- Hg₂Zn₂S₃Te (No. 156): PET-OMat-S (machine-learned potential) heat of formation -0.35 eV per atom
- MnSbS3 (R-3): rVV10 directional harmonic mean hole mass ⟨1/mh*⟩⁻¹ 1.037 m_0, largest single-site spin moment (m_max) 2.530 μB
- NiCu₃ (No. 25): PET-OMat-S (machine-learned potential) mean atomic volume 11.5 Å³ per atom
- ScGa₂AlN₄ (No. 156), +2.4% biaxial strain parallel to (0001): r²SCAN directional harmonic mean hole mass ⟨1/mh*⟩⁻¹ 1.990 m_0
- c-BP: PBE+D3 average electron effective mass 0.31 m_0; vs measured: electron mass = 0.67 m_e (zincblende, 300 K)
- InGa2AlS6 (Cm): PBEsol+D3(BJ) (remark: doubtful: it includes the strain energy of another functional's geometry) heat of formation -0.78 eV per atom
- D019 V₃Sn (No. 194): PBEsol density of states N(E) averaged over approximately EF ± 0.2 eV 1.352 states/eV per atom
- Si5Ge3Sn2 (R3m): GFN1-xTB (tight binding) (remark: without LO-TO splitting) top zone-centre optical mode 432 1/cm
- PbSnPBi (R3m): PW91 density of states N(E) averaged over approximately EF ± 0.2 eV 0.413 states/eV per atom
- Hg2CuTi-type Mn₂CoGe, uniaxial [001] strain of -0.5%: PBEsol (remark: doubtful) net magnetic moment μ 0.75 μ_B/atom; vs measured: unstrained Mn2CoGe (F-43m): saturation moment per atom = 0.7475 μB (polycrystal, 5 K, SQUID)
- NaBiS₂ (No. 166): HSEsol calculated smallest direct gap 2.197 eV; vs measured: NaBiS2 (alloy, Fm-3m): band gap = 1.4 eV (nanostructure, optical absorption)
- BaPbHf2O6 (I4mm): LDA mean atomic volume 13.9 Å³ per atom
- Ga₄AsPSb₂ (No. 6): PET-MAD-S 1.6 (machine-learned potential) polycrystalline shear modulus in the Voigt-Reuss-Hill approximation 37.74 GPa, VRH-averaged elastic modulus E 93.10 GPa, Voigt-Reuss-Hill Poisson ratio ν_VRH 0.234, Vickers hardness predicted by an empirical model 5.698 GPa, aggregate compressional wave velocity VP 4.557 km s⁻¹, S-wave velocity of the polycrystalline material 2.687 km s⁻¹
- PbGe₃ (No. 187): PBE density of states N(E) averaged over approximately EF ± 0.2 eV 0.161 states/eV per atom, polycrystalline shear modulus in the Voigt-Reuss-Hill approximation 24.60 GPa, VRH-averaged elastic modulus E 62.42 GPa, C11 79.54 GPa, C12 32.17 GPa, C13 22.39 GPa
- PbH₄ (No. 63): PBEsol theoretical density 6.208 g/cm^3, average distance from each atom to its closest neighbor 1.124 Å, lattice parameter a 4.263 Å, b 11.17 Å, lattice parameter c 4.747 Å, mean Pb-site bond distance (CN = 3) 2.690 Å
- SnGe₂SiO₈ (No. 5), +3% biaxial strain parallel to (100), zero out-of-plane strain: PBEsol strain energy 2.277 meV/atom, average in-plane stress (σxx + σyy)/2 (tensile > 0) 1.126 GPa
- MgGeSe₃, free-standing 2D crystal, cell parameters taken from CdGeSe₃: PBEsol density of states N(E) averaged over approximately EF ± 0.2 eV 0.430 states/eV per atom
- KRuO4 (I41/a), +4.5% biaxial strain in the (110) plane: PBEsol largest single-site spin moment (m_max) 0.357 μB, average in-plane stress (σxx + σyy)/2 (tensile > 0) 1.444 GPa; vs measured: KRuO4 (I41/a): ordered moment = 0.57 μB (for Ru, estimated from a single weak magnetic reflection, at 3.5 K, by neutron diffraction, on a powder)
- Mn₃PdN antiperovskite, magnetic moments reversed on every other (111) plane: PBEsol density of states N(E) averaged over approximately EF ± 0.4 eV 1.231 states/eV per atom, largest single-site spin moment (m_max) 1.927 μB, total energy relative to the ferromagnetically initialized calculation -16.81 meV per Mn atom
- ZnSiSb₂ (No. 160): PET-OMAD-S (machine-learned potential) heat of formation 0.11 eV per atom
- Al₆PAs₅ (No. 156): r²SCAN average electron effective mass 0.32 m_0
- CaMg2Sb2 (P-3m1), on the lattice of CaMg2Bi2: HSE06@PBE calculated Eg 1.36 eV
- Mg₄SnGe (No. 123): revPBE bulk elastic modulus 43 GPa
- cubic Laves phase ScNi₂, +1% biaxial strain parallel to (001), zero out-of-plane strain: PBEsol average distance from each atom to its closest neighbor 2.557 Å, shortest center-to-vertex distance in the Ni coordination polyhedron 2.421 Å, longest Ni–neighbour distance in the first coordination sphere 2.433 Å
- Hf₃Co₃Ge₂Si (No. 174): MACE-MPA-0 (machine-learned potential) mean atomic volume 15.0 Å³ per atom
- WSeTe (No. 187): rev-vdW-DF2 theoretical density 9.385 g/cm^3, average distance from each atom to its closest neighbor 2.647 Å, lattice parameter a 3.421 Å, mean W-site bond distance (CN = 6) 2.647 Å
- PbSn₄S₅ (No. 139), cell parameters taken from PbSn₄Se₅: HSE06 (remark: doubtful: a control may not isolate what it is meant to, or may not be quite as described) calculated Eg 0.52 eV
- SrO (No. 194): PBEsol mean atomic volume 16.6 Å³ per atom; vs measured: SrO (Fm-3m): volume = 17.19 Å³/atom (298 K, diffraction)
- ScAl2InO6 (R3): MACE-MPA-0 (machine-learned potential) mean atomic volume 10.3 Å³ per atom
- PbF₂, free-standing 2D crystal: PBEsol calculated smallest direct gap 4.542 eV
- LaCuTi₂O₆ (No. 123): HSE03 calculated Eg 2.71 eV
- cubic perovskite BaZrO₃, uniaxial [111] strain of -0.5%: rigid-ion Morse (force field) mean atomic volume 14.7 Å³ per atom; vs measured: unstrained BaZrO3 (Pm-3m): volume = 14.73 Å³/atom (diffraction)